formula & symmetry & method & compression modulus [GPa] & measured \\
\hline
intermetallic Cu3Sn & P63/mmc & r2SCAN+rVV10 & 132 & Cu3Sn (Pmmn): bulk modulus 113.8 GPa (ultrasonic pulse-echo) \\